First-principles data

RbKZnGe in Amm2 by DFT (PBEsol) -> V/N 32.0 Å³/atom
Pd3Au3Ag3In4Sn2 in R3 by HISS -> V/N 20.0 Å³/atom
Ru$_2$AgCu$_3$ in Amm2 by DFT (PBEsol) -> V/N 13.2 Å³/atom
MnRh$_2$Ga in Fm$\bar{3}$m by PET-OMat-S (machine-learned potential) -> V/N 13.8 Å³/atom
Ag$_2$AlF$_5$ in I4mm by vdW-DF3-opt1 (remark: doubtful: this method may have relaxed the cell to another structure than the given one) -> V/N 13.5 Å³/atom
Na$_3$LiH$_{12}$Si$_8$O$_{24}$ in P1 by MACE-MPA-0 (machine-learned potential) -> V/N 11.1 Å³/atom
In$_5$GaTeSe$_5$ in Cm by r2SCAN+D3(BJ) -> V/N 29.9 Å³/atom
tellurium in Pm$\bar{3}$m by r2SCAN+D3(BJ)+SOC -> V/N 32.0 Å³/atom; vs observed: Te (P3221): volume = 33.77 Å³/atom (diffraction)
Rh5Zn4Si in P4/mmm by DFT (PBEsol) -> V/N 13.0 Å³/atom
Y$_6$Bi$_5$Te in C2/m by DFT (PBEsol) -> V/N 30.0 Å³/atom
Fe$_6$Ga$_2$B in P$\bar{6}$2m by r2SCAN meta-GGA -> V/N 11.6 Å³/atom
InGaAsSb in P3m1 by r2SCAN meta-GGA -> V/N 28.7 Å³/atom
ScSeS in P$\bar{1}$ by SevenNet-0 (machine-learned potential) -> V/N 21.6 Å³/atom
Ti$_4$CrAlC$_2$ in P$\bar{6}$m2 by MACE-MPA-0 (machine-learned potential) -> V/N 13.7 Å³/atom
K$_2$H$_2$SSe in P$\bar{1}$ by r2SCAN meta-GGA -> V/N 24.4 Å³/atom
CoNiCu$_2$ in R$\bar{3}$m by MACE-MPA-0 (machine-learned potential) -> V/N 11.4 Å³/atom
Heusler TiCu$_2$Al by r2SCAN meta-GGA -> V/N 13.4 Å³/atom; vs observed: volume = 13.66 Å³/atom (diffraction)
Al2Mo3W2 in R-3m by HSEsol -> V/N 15.2 Å³/atom
Ge$_8$Se$_5$S$_3$ in Cm by rev-vdW-DF2 -> V/N 25.0 Å³/atom
Mg$_2$HgS$_3$ in Fdd2 by r2SCAN meta-GGA -> V/N 23.7 Å³/atom
Fe$_5$Si$_3$ in Im$\bar{3}$m by r2SCAN meta-GGA -> V/N 10.5 Å³/atom; vs observed: Fe5Si3 (P63/mcm): volume = 11.58 Å³/atom (diffraction)
HfFe$_2$Ni$_3$ in Imm2 by DFT (PBEsol) -> V/N 12.2 Å³/atom
Rb2PdBr4Cl2 in I4/mmm by r2SCAN meta-GGA -> V/N 30.6 Å³/atom
ZnMg$_3$S$_4$ in Fmm2 by SG4 -> V/N 21.6 Å³/atom
CsO2Cl in Cmcm by PET-OMat-S (machine-learned potential) -> V/N 24.9 Å³/atom
Hf$_3$Ni$_2$Si$_2$Ge$_2$ in Cm by r2SCAN+rVV10 -> V/N 15.3 Å³/atom
CuBiTe3 in Cmc21 by HSE06 hybrid DFT -> V/N 32.4 Å³/atom
FePdSb$_4$ in P2$_1$/c by r2SCAN meta-GGA -> V/N 21.8 Å³/atom
Ti$_2$MoCu in P4/mmm by DFT (PBEsol) -> V/N 14.7 Å³/atom
LaY$_2$Ga$_3$N$_6$ in C2 by SOGGA -> V/N 13.9 Å³/atom
Hf4Ni4Al2SbAs in I-4 by DFT (PBEsol) -> V/N 17.0 Å³/atom
Hf3ZrTi2Ag6 in Cmm2 by PET-OMat-S (machine-learned potential) -> V/N 19.0 Å³/atom